Calculated properties

formula, symmetry, case, measured, method, remark, result
rock-salt HfN, Fm-3m, at 6 GPa, "HfN (Fm-3m): plasma energy 8.09 eV (film, 295 K, Drude-Lorentz fit to published optical spectra)", AM05, -, "density of states within about 0.2 eV of the Fermi level 0.292 states/eV per atom; mean Fermi velocity 11.28 10⁵ m/s; Drude plasma energy (mean over directions) 9.485 eV; resistivity times mean free path, ρλ (mean over directions) 6.404 10⁻¹⁶ Ω m²"
Hf2ZrMoN4 (hafnium zirconium molybdenum nitride), P3m1, uniaxial strain ∥ [11-20]: +1.6%, -, PET-OMAD-S (machine-learned potential), -, volume 11.5 Å³/atom
half-Heusler DyNiSb, -, -, -, hybrid DFT (HSE06), -, magnetic moment 1.67 μB/atom
La-Ni-Ga compound LaNiGa2, Cmmm, uniaxial strain ∥ [010]: +3.6%, -, DFT-PBE, -, "density of states within about 0.2 eV of the Fermi level 0.708 states/eV per atom; energy relative to the unstrained cell 9.745 meV/atom; uniaxial stress, positive in tension 4.420 GPa"
AgCuCr2Se4 (silver copper chromium selenide), Cm, -, -, DFT (r2SCAN), doubtful: it includes the strain energy of another functional's geometry, formation energy -0.53 eV/atom
BaS (barium sulfide), P6_3/mmc, -, BaS (Fm-3m): optical gap 3.88 eV (at an unstated temperature), GW (G0W0@PBEsol), -, calculated band gap 3.68 eV
Ti-Al compound TiAl, P-6m2, -, -, DFT (r2SCAN), -, lowest optical phonon at the zone centre (negative if imaginary) 187.7 cm⁻¹
marcasite-type FeSe2, -, -, "volume 16.48 Å³/atom (50 K, diffraction)", PET-OMat-S (machine-learned potential), -, volume 16.6 Å³/atom
Co, Im-3m, -, saturation moment per atom 1.41 μB (bcc), DFT-PBEsol, -, magnetic moment 1.69 μB/atom
chalcopyrite AgGaS2, I-42d, +3% (001) biaxial strain, -, PET-OMat-S (machine-learned potential), -, lowest optical phonon at the zone centre (negative if imaginary) 37.45 cm⁻¹
La-Mn-Co compound LaMnCo, Imma, +3% (001) biaxial strain, -, DFT-PBEsol, -, magnetic moment 1.09 μB/atom
Sn2GeTe3, P-3m1, -, -, optB88-vdW, -, volume 32.5 Å³/atom